GGA-PBE gives zinc-blende HfC (space group F-43m) an atomic volume of 16.0 Å^3/atom. GGA-PBEsol predicts that tetragonal HfNbSn2O8 (space group P-4m2) (remark: doubtful) has an average DOS within approximately ±0.4 eV of the Fermi level of 0.246 states/eV per atom. GGA-PBE gives rhombohedral SnC (space group R-3m) (remark: without LO-TO splitting) an ω_max(Γ) of 801 cm-1. PW91 gives Sc2InN3 (space group P-3m1) a K_0 of 182 GPa. GGA-PBE gives orthorhombic Pb2SSe (space group Pmm2) (uniaxial [010] strain of +0.5%) a calculated bandgap energy of 0.48 eV. Experiment gives unstrained PbS0.5Se0.5 (alloy, Fm-3m) a band gap of 0.33 eV (300 K). MACE-MPA-0 (machine-learned potential) predicts that cubic V6OsGe (space group Pm-3) (uniaxial [110] strain of -1.5%) has an atomic volume of 13.3 Å^3/atom. DFT-LDA gives a sheet of Sn2Ge2S4TeSe3 (-0.8% biaxial strain in its plane) (remark: doubtful) a vacuum work function of 5.65 eV. Tersoff (force field) predicts that rhombohedral Ge5Si9 (space group R3m) (biaxially strained by +1% in the (10-10) plane) has an atomic volume of 21.2 Å^3/atom. MACE-MPA-0 (machine-learned potential) gives GeSiC2 (space group P3m1) (+1.2% biaxial strain in the (11-20) plane) an atomic volume of 11.7 Å^3/atom. LAK predicts that hexagonal Mn2As (space group P-62m) (same cell size and shape as Mn2P) has a total magnetic moment per atom of 1.74 μB/atom. PET-OMAD-S (machine-learned potential) predicts that HfMoC (space group P3m1) (remark: without LO-TO splitting) has an ω_max(Γ) of 634 cm-1. DFT-LDA gives hexagonal MoWS4 (space group P-6m2) ((0001) biaxial strain, ε_∥ = +2%, ε_⊥ = 0) (remark: without LO-TO splitting) an ω_max(Γ) of 463 cm-1. PET-OMat-S (machine-learned potential) gives monoclinic TaNb3P4 (space group Cc) (Cc site ordering, fraction of unlike pairs = 38%) an atomic volume of 16.1 Å^3/atom. GGA-PBEsol predicts that RuTi (space group Pm-3m) (on the lattice of RuAl) has an average DOS within approximately ±0.2 eV of the Fermi level of 0.254 states/eV per atom, a Fermi velocity averaged over the Fermi surface of 7.834 10⁵ m/s, a G_H of 140.7 GPa, a polycrystalline Young's modulus (Hill) of 366.3 GPa, an elastic tensor component C11 of 555.0 GPa and an elastic tensor component C12 of 185.0 GPa. GGA-PBEsol predicts that a 2D form of TaNbSe2S2I4 has a lattice constant a of 7.056 angstrom, a b of 11.76 angstrom, a mean distance to the closest neighbouring atom of 2.536 angstrom, a distance between the outermost atomic planes of 4.365 angstrom, a shortest Nb–neighbor distance in the first coordination shell of 2.478 angstrom and a longest Nb–X distance (X = first-shell neighbor) of 2.942 angstrom. HSE06@PBE gives tetragonal AlAsO4 (space group I-4) (biaxially strained by -0.8% in the (001) plane) a calculated bandgap energy of 6.37 eV. r²SCAN predicts that trigonal Ti3Mo3Al2C4 (space group P-3m1) (P = 12 GPa) (remark: doubtful: the average over energy may be far from the value at the Fermi level itself, and can even change the other way) has an average DOS within approximately ±0.4 eV of the Fermi level of 0.408 states/eV per atom. MACE-MPA-0 (machine-learned potential) gives rhombohedral Ta2NbTiC3 (space group R3m) (P = 10 GPa) an atomic volume of 11.8 Å^3/atom. GGA-PBEsol gives orthorhombic Li2CoCl4 (space group Cmmm) (+1.6% strain along the [100] axis, no transverse cell relaxation) a total magnetic moment per atom of 0.43 μB/atom. When unstrained Li2CoCl4 (Cmmm) is measured, the saturation moment per atom is 0.34 μB (powder, in a saturating field, 2.5 K, SQUID magnetisation at 70 kOe). DFT-LDA gives rhombohedral Sn2Si3 (space group R-3m) an average DOS within approximately ±0.2 eV of the Fermi level of 0.102 states/eV per atom. PET-MAD-S 1.6 (machine-learned potential) predicts that Ta3WC2 (space group P-3m1) (P-3m1 order with 25% unlike pairs) has a heat of formation of -0.56 eV/atom. GGA-PBE gives tetragonal RuCoNi2Si8 (space group P4mm) a heat of formation of -0.39 eV/atom. GGA-PBEsol predicts that orthorhombic SiO2 (space group Pccn) (biaxially strained by -0.8% in the (100) plane) has a lattice constant a of 4.766 angstrom, a b of 8.028 angstrom, a c of 8.568 angstrom, a density ρ of 2.435 g/cm3, a mean distance to the closest neighbouring atom of 1.612 angstrom and a shortest Si–neighbor distance in the first coordination shell of 1.606 angstrom. In the lab, unstrained SiO2 (amorphous, fused quartz) shows a density of 2200 kg/m³ (298 K). DFT-LDA predicts that beta-SnS (space group Cmcm) (+1.2% uniaxial strain along [001]) has a hole effective mass (harmonic mean over directions) of 0.116 m_e, a strain energy of 0.760 meV/atom and a σ_uniaxial (tensile > 0) of 0.880 GPa. As measured, unstrained SnS (orthorhombic, Pnma) has a hole mass of 0.95 m_e (density-of-states).